When the (110) surface plane of Ta-W-Ru compound Ta4WRu (P4/mmm, No. 123) (d_slab = 4.5 Å) is calculated with r²SCAN, the work function Φ is 4.50 eV.
We ran GGA-PBEsol on LaNa2SbTe4 (P2/m, No. 10) and found that its computed widest DOS gap near the Fermi level EF is 0.874 eV and its computed energy of the lowest unoccupied state relative to the highest occupied state is 0.874 eV.
We ran r²SCAN on gadolinium replacing lanthanum in lanthanum zinc germanide (La2ZnGe) (Fm-3m, No. 225) (1 of 16 replaced) and found that its ΔE_sub is 0.19 eV.
We ran r²SCAN on iron replacing ruthenium in W-Ru-Ni compound WRuNi2 (I-4m2, No. 119) (1 of 8 replaced) and found that its ΔE_sub is 0.45 eV.
We ran GGA-PBEsol on the In-Sn-Ga-Bi compound InSn5GaBi (P4/mmm, No. 123) and found that its mean atomic volume is 25.8 A^3/atom.
We ran GGA-PBEsol on FePtPdNi (I-4m2) and found that its lowest zone-center optical phonon frequency (negative if imaginary) is 121.5 cm⁻¹.
We ran HSE06+D3(BJ) on a sheet of tantalum tin sulfide (TaSnS4) (P21/m, No. 11) (1L nanosheet) (remark: doubtful) and found that its D(E) averaged from about 0.2 eV below to about 0.2 eV above EF is 0.169 states/eV per atom.
We ran HSE12s on the (100) surface of Ta3NbV (C2/m) (6.6 Å film) (remark: doubtful: it includes the strain energy of another functional's geometry) and found that its surface energy γ is 2.85 J/m^2.
When W substituting for Mo in C15 ZrMo2 (Fd-3m) (6.25% W) is calculated with r²SCAN, the D(E) averaged from about 0.4 eV below to about 0.4 eV above EF is 0.565 states/eV per atom.
We ran GGA-PBEsol on the (100) surface of CaNiGe (P4/nmm) (12.4 Å film) and found that its work function Φ is 3.35 eV.
When the (110) surface plane of In-Ni-Bi compound InNiBi (F-43m, No. 216) (d_slab = 11.2 Å) is calculated with LDA, the surface energy γ is 0.87 J/m^2.
We ran MS1 on AuNi5Te8 (I-4m2) and found that its D(E) averaged from about 0.4 eV below to about 0.4 eV above EF is 0.581 states/eV per atom.
When the (010) surface of Ga2Al3AsSb4 (Cm) (4.3 Å film) is calculated with GGA-PBEsol, the VBM depth below vacuum is 5.12 eV.
We ran HSE on the Sc-Mn-Pt compound ScMnPt2 (I4/mmm, No. 139) and found that its magnetization M is 1.15 Bohr magnetons per atom.
In the lab, bulk BiSrO2Cl (Cmcm) shows a band gap of 3.5 eV (powder). We ran r2SCAN+D4 on a BiSrO2Cl(010) slab (P21/m, No. 11) (d_slab = 8.4 Å) and found that its computed min. direct gap is 3.724 eV.
When Pd4AuSn (C2/m) is calculated with PET-OMAD-S (machine-learned potential), the mean atomic volume is 15.7 A^3/atom.
When a neutral hydrogen interstitial defect in Rh-Zn compound Rh3Zn (P63/mmc, No. 194) (supercell size: 24 atoms, chemical potential limit: Rh-rich) is calculated with HSE (remark: doubtful: it includes the strain energy of another functional's geometry), the formation enthalpy is -0.11 eV.
When the Nb-Pt-Al compound Nb2PtAl3 (R-3m, No. 166) is calculated with MACE-MPA-0 (machine-learned potential), the bulk modulus B is 153 GPa.
When Ca2Cs2H2ClF3 (Fmmm, No. 69) is calculated with HSE, the mean atomic volume is 21.5 A^3/atom.
When a neutral Cd vacancy (site 5 of 5) in Cd5S4Se (Cm) (30-atom cell) is calculated with PBEsol+D3(BJ) (remark: doubtful: the moment doesn't fit the electron count, so bands are partly filled on this k-mesh), the M_tot per cell is 0.864 μ_B and the maximum spin magnetic moment on a single atom is 0.173 μ_B.
When a neutral Rh vacancy (14-fold site) in CrRh4Ga3 (R-3m) (32-atom cell, from the pure elements) is calculated with GGA-PBEsol, the formation enthalpy is 1.65 eV.
When PtCu3 (Fmmm) is calculated with PBEsol+SOC, the D(E) averaged from about 0.4 eV below to about 0.4 eV above EF is 0.435 states/eV per atom.
When a 3C-elemental silver(311) slab (d_slab = 7.3 Å) is calculated with LDA, the D(E) averaged from about 0.2 eV below to about 0.2 eV above EF is 0.268 states/eV per atom.
When a neutral Ta-on-Te antisite (site 3 of 4) in Ta2WSe2Te4 (P3m1) (36-atom cell) is calculated with r2SCAN+rVV10 (remark: doubtful: the result may have an error that comes from the set-up or the analysis), the mean outward displacement of first-shell atoms from the defect site is -0.213 Å.